Calculated properties

Crystal  Space group  Case  Theory  Computed bandgap [eV]  lab value
TaW₃  Cmmm  -  vdW-DF-C09  0.0  -
RbSO₂F(0 0 1) slab  P2₁/m  d_slab = 20.4 Å  r2SCAN+rVV10  4.4  -
epsilon-GaSe  -  isolated sheet, 4L  LDA+SOC  0.9  GaSe (single tetralayer (Se-Ga-Ga-Se), P-6m2): optical gap = 3.3 eV (monolayer, cathodoluminescence)
TiS₃  P2₁/m  -  GLLB-SC  0.8  band gap = 1.3 eV
Cd₄ZnTe₅(1 0 0) slab  Imm2  d_slab = 9.2 Å  DFT (PBE)  1.4  Cd0.8Zn0.2Te (alloy, F-43m): optical gap = 1.57 eV (300 K, transmission cut-on energy, optical transmission)
SbAs  -  thin (112̄0)-oriented layer, ~10 Å thick, outermost Sb replaced by Sn  HSE06 hybrid DFT  0.0  -
PtS  P42/mmc  -  PBE0  2.2  optical gap = 1.4 eV (at an unstated temperature, by diffuse reflectance)
TiWO4  Pc  -  DFT (PBE)  0.0  -
rhombohedral GeSe  R3m  (11-20) surface, 7.8 Å film  HSE06@PBE  1.1  bulk GeSe (orthorhombic, Pnma): band gap = 1.16 eV
MgCdZn₂S₄  P3m1  -  PBE0@PBE  3.5  -
LuNi2B2C  I4/mmm  (100) surface, 6.9 Å film  PW91  0.0  bulk LuNi2B2C (I4/mmm): band gap = 0 eV (a metal, no gap)
MgCdCl4  C2/m  sheet, 3 layers  PBE+D3(BJ)  4.0  -